First-principles data

orthorhombic Pd2Cd5Au (space group No. 65) by TM => volume per atom 17.8 Å3/atom
triclinic GaBrI2 (space group No. 2) by DFT-LDA => volume per atom 34.3 Å3/atom
monoclinic MoAs2 (space group No. 12), uniaxial strain ∥ [001]: +1.5% by DFT (PBEsol) => volume per atom 16.7 Å3/atom [experimental value: unstrained MoAs2 (C2): volume = 16.77 Å³/atom (diffraction)]
tetragonal Fe6SnSi (space group No. 123) by PET-OMat-S (machine-learned potential) => volume per atom 12.2 Å3/atom
rhombohedral AgAlSe2 (space group No. 166) by HSE06 hybrid DFT => volume per atom 23.3 Å3/atom [experimental value: AgAlSe2 (I-42d): volume = 23.83 Å³/atom (diffraction)]
tetragonal BeSe (space group No. 129), uniaxial strain ∥ [100]: +1% by GFN1-xTB (tight binding) => volume per atom 19.4 Å3/atom
Sr2Zn2Sb2O (space group P63/mmc) by DFT (PBEsol) => volume per atom 23.5 Å3/atom
hexagonal Li3P (space group P63/mmc), at 6 GPa by DFT-LDA => volume per atom 12.3 Å3/atom [experimental value: Li3P (P63/mmc) at ambient pressure: volume = 14.63 Å³/atom (167 K, diffraction)]
V2Au (space group C2/m), -2.4% uniaxial strain along [001] by PET-OMat-S (machine-learned potential) => volume per atom 14.8 Å3/atom
InAgZn (space group P-6m2) by WC => volume per atom 18.9 Å3/atom
hexagonal ZnAl3 (space group No. 187) by BEEF-vdW => volume per atom 16.3 Å3/atom
FeB-type HfSi (space group No. 62) by DFT (PBEsol) => volume per atom 16.7 Å3/atom [experimental value: volume = 16.97 Å³/atom (diffraction)]
rhombohedral Sb by DFT (PBEsol) => volume per atom 29.9 Å3/atom [experimental value: volume = 29.96 Å³/atom (4 K, diffraction)]
tetragonal Hf3NbCN3 (space group No. 123) by DFT (PBEsol) => volume per atom 11.3 Å3/atom
tetragonal SrSn2Bi (space group No. 123) by DFT (PBEsol) => volume per atom 28.7 Å3/atom
MgPb2S2Se (space group Immm) by r2SCAN meta-GGA => volume per atom 24.5 Å3/atom